Simulation summary

| Formula | Space group | System | Method | V/N [A^3/atom] | experiment |
|---|---|---|---|---|---|
| Ni5Ge3 | C2/c | at 5 GPa | PET-OMAD-S (machine-learned potential) | 12 | - |
| Tl$_6$Au$_4$Rb | #187 | - | DFT-PBEsol | 25 | - |
| AlTa$_4$SiC$_2$ | #6 | under 20 GPa | DFT-PBE | 13 | - |
| zinc-blende ZnS | #216 | biaxial ε$_∥$ = -1%, (001) plane | DFT-PBEsol | 19 | unstrained ZnS (F-43m): volume = 19.09 Å³/atom (diffraction) |